DFT results

Calculations on TiFe2Co2Au (Imm2, #44) (-1% biaxial strain parallel to (001)) with EAM (force field) yield a volume per atom of 13.1 Å³/atom.
With r2SCAN, we obtain for Ga3Al2As4Sb (R3m) a volume per atom of 24.0 Å³/atom.
Calculations on Ti4NiPt3Ge4 (P-43m, #215) with LDA yield a volume per atom of 16.2 Å³/atom.
With HSE12s, we obtain for Ti3Au (P4/mmm, #123) (+1% biaxial strain parallel to (001)) a volume per atom of 17.2 Å³/atom. As measured, unstrained Ti3Au (Pm-3m) has a volume of 17.83 Å³/atom (diffraction).
With LDA, we obtain for LaYNi4In2 (P-6m2, #187) a volume per atom of 17.5 Å³/atom.
Calculations on ordered Sr0.5Ca0.5AuAg (C2/m, #12) with r2SCAN yield a volume per atom of 24.3 Å³/atom.
Calculations on Lu2NS (R3m) with PET-OMat-S (machine-learned potential) yield a volume per atom of 16.6 Å³/atom.
Calculations on SiCO2Cl (C2/m) with SevenNet-0 (machine-learned potential) yield a volume per atom of 21.8 Å³/atom.